According to DFT (PBE), anatase HfO<sub>2</sub> has an atomic volume of 14.3 A^3/atom. In experiments on HfO2 (P21/c), the volume is 11.53 Å³/atom (diffraction).
According to DFT (PBE), Zr<sub>2</sub>NTe (space group Pmm2) has an atomic volume of 18.3 A^3/atom.
At the DFT-LDA level, CaPb<sub>3</sub> intermetallic (space group Pm-3m) shows an atomic volume of 27.2 A^3/atom. Experimentally, it has a volume of 29.25 Å³/atom (diffraction).
According to MACE-MPA-0 (machine-learned potential), nickeline (NiAs) (pressurized to 15 GPa) has an atomic volume of 13.3 A^3/atom. In experiments on NiAs (P63/mmc) at ambient pressure, the volume is 14.07 Å³/atom (diffraction).
At the PET-OMAD-S (machine-learned potential) level, thiospinel CuIr2S4 (space group Fd-3m) (-3% biaxial strain in the (001) plane) shows an atomic volume of 16.2 A^3/atom. In experiments on unstrained CuIr2S4 (Fd-3m), the volume is 17.05 Å³/atom (295 K, diffraction).
At the PET-OMat-S (machine-learned potential) level, TiSi<sub>2</sub>O<sub>6</sub> (space group C222) shows an atomic volume of 16.0 A^3/atom.
At the DFT (PBEsol) level, the molybdenum chromium nitride Mo<sub>7</sub>CrN<sub>8</sub> (space group Pmm2) (+1.2% biaxial strain parallel to (001)) shows an atomic volume of 9.7 A^3/atom.
According to DFT (r2SCAN), the magnesium zinc oxide MgZnO<sub>2</sub> (space group P4/mmm) (+1% biaxial strain parallel to (001)) has an atomic volume of 9.7 A^3/atom.
According to DFT (PBEsol), α-Ga (-1.2% biaxial strain parallel to (001)) has an atomic volume of 19.1 A^3/atom. Measurements on unstrained Ga (Cmce) find a volume of 19.47 Å³/atom (diffraction).
At the SevenNet-0 (machine-learned potential) level, the hafnium titanium nitride HfTi<sub>3</sub>N<sub>4</sub> (space group C2/m) (+1.2% biaxial strain parallel to (100)) shows an atomic volume of 10.3 A^3/atom.
At the GFN1-xTB (tight binding) level, the indium gallium nitride InGaN<sub>2</sub> (space group P-4m2) shows an atomic volume of 14.8 A^3/atom.
According to DFT (PBEsol), willemite-II Si<sub>3</sub>N<sub>4</sub> has an atomic volume of 9.7 A^3/atom. In the lab, Si3N4 (P63/m) shows a volume of 10.42 Å³/atom (diffraction).
At the PET-OMat-S (machine-learned potential) level, Pb2Cd2SnTe5 (space group R3m) (-1.5% biaxial strain in the (0001) plane) shows an atomic volume of 31.8 A^3/atom.
At the PET-MAD-S 1.6 (machine-learned potential) level, the sodium zirconium chloride Na<sub>2</sub>Zr<sub>3</sub>Cl<sub>8</sub> (space group R3m) shows an atomic volume of 23.9 A^3/atom.
According to MACE-MPA-0 (machine-learned potential), the scandium tantalum oxide ScTaO<sub>4</sub> (space group Pnc2) (under uniaxial strain of +1.6% in the [001] direction) has an atomic volume of 12.0 A^3/atom.
At the DFT-LDA level, rock-salt PbSe (+0.5% biaxial strain parallel to (111)) shows an atomic volume of 27.5 A^3/atom. As measured, unstrained PbSe (Fm-3m) has a volume of 28.71 Å³/atom (diffraction).
At the PET-OMat-S (machine-learned potential) level, the lithium aluminum sulfide LiAlS<sub>2</sub> (space group R3m) shows an atomic volume of 20.1 A^3/atom.
According to DFT (PBEsol), Sn<sub>2</sub>SSe (space group R-3m) has an atomic volume of 25.0 A^3/atom.
According to CHGNet 0.3.0 (machine-learned potential), the calcium vanadium niobium oxide Ca<sub>2</sub>VNbO<sub>6</sub> (space group P4/mmm) has an atomic volume of 12.7 A^3/atom.
According to PET-MAD-S 1.6 (machine-learned potential), YCoGa<sub>5</sub> intermetallic (space group P4/mmm) (pressurized to 3 GPa) has an atomic volume of 16.4 A^3/atom.
At the DFT (PBEsol) level, Ta2As3P (space group Cm) (+2% uniaxial strain along [001]) shows an atomic volume of 17.4 A^3/atom.
At the PET-MAD-S 1.6 (machine-learned potential) level, the aluminum zirconium carbide Al<sub>4</sub>ZrC<sub>4</sub> (space group P-3m1) (under uniaxial strain of +1% in the [1-100] direction) shows an atomic volume of 11.9 A^3/atom.
According to rev-vdW-DF2, the bismuth cobalt sulfide BiCoS<sub>3</sub> (space group P4mm) has an atomic volume of 19.8 A^3/atom.
According to DFT (PBEsol), HfTi3Si3Ge (space group Pm) (-0.8% biaxial strain in the (010) plane) has an atomic volume of 15.3 A^3/atom.